Computed values

| Crystal | Space group | System | experiment | Method | Remark | Result |
|---|---|---|---|---|---|---|
| SrFeCO2 | P4/mmm | - | - | SevenNet-l3i5 (machine-learned potential) | - | average volume per atom 12.1 Å³ per atom |
| gamma-titanium aluminide | P4/mmm, no. 123 | - | - | r²SCAN | - | Debye characteristic temperature from elastic data 585.5 K |
| inverse Heusler Mn$_2$CoAl | F$\bar{4}$3m, no. 216 | (001) plane strained biaxially by +2.4%, remaining dimensions unchanged | Mn2CoAl (F-43m): net moment = 0.482 μB/atom (on a polycrystal) | PBEsol | doubtful | magnetic moment 0.50 μ_B/atom |
| Pt$_3$PdGeSi$_3$ | Pm, no. 6 | - | - | PBEsol | - | near-Fermi-level density of states (DOS, window half-width ≈ 0.2 eV) 0.243 states/eV per atom |
| Ge$_2$Sb$_2$Se$_2$Te$_3$ | Cm, no. 8 | +3% equibiaxial strain in (001) | - | LDA | - | average volume per atom 29.7 Å³ per atom |
| GeSb$_2$SeTe$_3$ | - | 2D sheet | - | PBE0@PBE | - | theoretical E$_g$ (direct) 1.544 eV |
| ordered InSbSe$_{0.5}$Te$_{2.5}$ | R3m, no. 160 | at the lattice parameters of Bi$_2$Sb$_2$SeTe$_5$ | - | optB88-vdW | doubtful: the gap is so narrow that the bands may be crossed or inverted | theoretical bandgap energy 0.08 eV |
| cesium hexafluoroniobate (CsNbF$_6$) | R$\bar{3}$, no. 148 | uniaxial [0001] strain of -1% | - | PBEsol | without LO-TO splitting | maximum zone-center phonon frequency (no LO-TO splitting) 657 cm-1 |